Computed values

monoclinic bismuth manganite (space group C2/c, monoclinic); B3LYP; calculated E$_{gap}$: 2.56 eV; vs experiment: band gap 0.9 eV (monoclinic distorted perovskite, powder, soft X-ray emission and absorption)
KBaMnH6 (space group F-43m); r2SCAN meta-GGA; calculated E$_{gap}$: 0.84 eV
AgIO3 (space group Pca21), on the r2SCAN+rVV10 structure; G0W0@r2SCAN; calculated E$_{gap}$: 4.40 eV; vs experiment: band gap 3.4 eV (approximate value)
tetragonal SrCu$_{2}$O$_{2}$ (space group I4$_{1}$/amd, tetragonal), based on the r2SCAN crystal structure; G0W0@PBE; calculated E$_{gap}$: 3.19 eV; vs experiment: band gap 3.3 eV (tetragonal, direct)
monoclinic K$_{8}$I$_{3}$Br$_{4}$ (space group C2/m, monoclinic); HSE06 hybrid DFT; calculated E$_{gap}$: 0.56 eV
SrZr0.875Hf0.125O3 (space group Pnma), random alloy; HSE06 hybrid DFT; calculated E$_{gap}$: 5.36 eV
Ba1.875Sr1.125GeO (space group Pnma), random alloy; HSE06 hybrid DFT; calculated E$_{gap}$: 0.61 eV
rhombohedral Na$_{3}$HgF$_{6}$ (space group R3, rhombohedral); HSE06 hybrid DFT; calculated E$_{gap}$: 0.77 eV
orthorhombic cesium metavanadate (space group Pbcm, orthorhombic), based on the r2SCAN crystal structure; evGW0; calculated E$_{gap}$: 6.04 eV; vs experiment: optical gap 3.4 eV (approximate absorption edge)
monoclinic La$_{2}$MgZrO$_{6}$ (space group P2$_{1}$/c, monoclinic); GW (G0W0@r2SCAN); calculated E$_{gap}$: 6.55 eV
AgTcO4F (space group P-1); HSE06 hybrid DFT; calculated E$_{gap}$: 1.90 eV
orthorhombic Ag$_{2}$SnTeS$_{2}$ (space group Imm2, orthorhombic); GW (G0W0@r2SCAN); calculated E$_{gap}$: 1.06 eV
trigonal BaAg$_{2}$S$_{2}$ (space group P$\bar{3}$m1, trigonal); GW (G0W0@r2SCAN); calculated E$_{gap}$: 2.20 eV
rhombohedral lanthanum oxyfluoride (space group R$\bar{3}$m, rhombohedral); GW (G0W0@r2SCAN); calculated E$_{gap}$: 6.56 eV
monoclinic Na$_{3}$Mn$_{2}$TiS$_{6}$ (space group C2/m, monoclinic); HSE06 hybrid DFT; calculated E$_{gap}$: 0.10 eV
cubic CaGaF$_{6}$ (space group Fm$\bar{3}$m, cubic); HSE06 hybrid DFT; calculated E$_{gap}$: 0.59 eV
Cd4ZnO5 (space group R3m); GW (G0W0@HSE06); calculated E$_{gap}$: 1.77 eV; vs experiment: Cd0.8Zn0.2O (alloy, Fm-3m): optical gap 2.52 eV (film, Optical gap)
CuPSe3 (space group R-3); HSE06 hybrid DFT; calculated E$_{gap}$: 0.24 eV
trigonal Li$_{2}$V$_{2}$SeS$_{3}$ (space group P3m1, trigonal); HSE06 hybrid DFT; calculated E$_{gap}$: 1.07 eV
Ag3SbSe4 (space group I-42m); GW (G0W0@HSE06); calculated E$_{gap}$: 0.79 eV
monoclinic CuNbO$_{3}$ (space group P2$_{1}$/c, monoclinic); GW (G0W0@r2SCAN); calculated E$_{gap}$: 1.48 eV; vs experiment: CuNbO3 (phase not stated): band gap 2.0 eV (approximate)
AlVTe2O8 (space group P21/c), on the r2SCAN+rVV10 structure; G0W0@r2SCAN, plus r2SCAN's shift by spin-orbit coupling; calculated E$_{gap}$: 4.46 eV; vs experiment: band gap 2.9 eV (UV-vis diffuse reflectance)
K2Li2US4 (space group C2/m); r2SCAN meta-GGA; calculated E$_{gap}$: 0.78 eV
monoclinic AgMg$_{2}$InSe$_{4}$ (space group Cm, monoclinic); GW (G0W0@r2SCAN); calculated E$_{gap}$: 1.57 eV
trigonal K$_{3}$Cu$_{2}$CrCl$_{9}$ (space group P$\bar{3}$m1, trigonal); HSE06 hybrid DFT; calculated E$_{gap}$: 0.40 eV
monoclinic Cu$_{2}$InBr$_{8}$ (space group C2/m, monoclinic); HSE06 hybrid DFT; calculated E$_{gap}$: 0.42 eV
tetragonal iron(II) sulfide; HSE06 hybrid DFT; calculated E$_{gap}$: 2.02 eV; vs experiment: FeS (P-62c): band gap 0.1 eV (p-type)
PbSn3Te4 (space group Pm-3m); GW (G0W0@HSE06); calculated E$_{gap}$: 0.29 eV
cubic BaAlF$_{6}$ (space group Fm$\bar{3}$m, cubic); HSE06 hybrid DFT; calculated E$_{gap}$: 1.00 eV
orthorhombic copper cadmium germanium sulfide; GW (G0W0@r2SCAN); calculated E$_{gap}$: 1.64 eV; vs experiment: band gap 2.05 eV (orthorhombic wurtzite-like, quoted from earlier experiment)
hollandite-type KCr$_{4}$O$_{8}$; HSE06 hybrid DFT; calculated E$_{gap}$: 0.82 eV
triclinic RuVSe$_{4}$ (space group P1, triclinic); r2SCAN+rVV10; calculated E$_{gap}$: 0.00 eV